Simulation summary

[PBE] TiZrHf₂O₈ (space group P4̄m2): volume per atom = 11 Å³ per atom
[PBEsol] CSi2 (space group P3m1): theoretical density = 2.959 g/cm^3, mean nearest-neighbour (NN) spacing = 1.951 Å, lattice constant a = 3.167 Å, c = 17.62 Å, ⟨d⟩ from the C site to its 4 NNs = 1.886 Å
[MACE-MPA-0 (machine-learned potential)] orthorhombic perovskite BTO, -1.5% biaxial strain in the (010) plane: volume per atom = 13 Å³ per atom; vs experimental value: unstrained BaTiO3 (Amm2): volume = 12.85 Å³/atom (diffraction)
[r2SCAN] Si₅C₃Ge₂ (space group Imm2), +2% biaxial strain in the (001) plane: longest Ge–neighbour distance in the first coordination sphere = 2.338 Å, out-of-plane strain ε_⊥ for the (001) orientation = -1.573 %
[GFN1-xTB (tight binding)] In3Ga2P5 (space group R3m), +0.75% uniaxial strain along [11-20]: volume per atom = 25 Å³ per atom
[LAK] MnP-type FeAs (space group Pnma), +1.5% biaxial strain in the (100) plane (remark: doubtful): density of states N(E) averaged over approximately E_F ± 0.2 eV = 0.085 states/eV per atom
[PET-OMat-S (machine-learned potential)] RuZrSi₄ (space group Amm2): ΔE_f = -0.4 eV per atom
[rSCAN] PbSiCSn (space group Pmm2) (remark: doubtful): average electron speed at the Fermi level = 7.937 10⁵ m/s
[PBE] Sn₂CuAg₃ (space group Immm): volume per atom = 20 Å³ per atom
[PBEsol] MoTiN (space group P3m1): density of states N(E) averaged over approximately E_F ± 0.2 eV = 0.398 states/eV per atom, average electron speed at the Fermi level = 4.988 10⁵ m/s, modulus of rigidity (Hill average) = 132.3 GPa, isotropic Young's modulus in the Voigt–Reuss–Hill (VRH) scheme = 336.4 GPa, C11 = 458.7 GPa, C12 = 107.9 GPa
[PBEsol] Hf₂PbBaO₆ (space group Pmm2) (remark: doubtful): mean nearest-neighbour (NN) spacing = 2.180 Å, lattice parameter b = 8.266 Å, ⟨d⟩ from the Hf site to its 6 NNs = 2.075 Å
[PET-OMat-S (machine-learned potential)] MgPb₄S₄Se (space group Cm): lowest Γ-point phonon frequency excluding acoustic modes (imaginary reported as negative) = 39.64 cm⁻¹
[PET-MAD-S 1.6 (machine-learned potential)] InPS2 (space group P-6m2): ΔE_f = 0.2 eV per atom
[PBE] LaAgCs₂Cl₆ (space group Fm3̄m) (remark: doubtful): calculated direct band gap = 3.361 eV
[r2SCAN] PdPtTi₂Si₄ (space group Pm): shortest Pd–X distance (X in the first shell) = 2.426 Å, longest Pd–neighbour distance in the first coordination sphere = 2.786 Å
[PBE+D3(BJ)] 24R-silicon carbide, +3.6% shear strain between [0001] and [1-100]: hole eff. mass (directional harmonic avg.) = 0.605 mₑ; vs experimental value: unstrained SiC (4H, P63mc): hole mass = 1 m_e (300 K)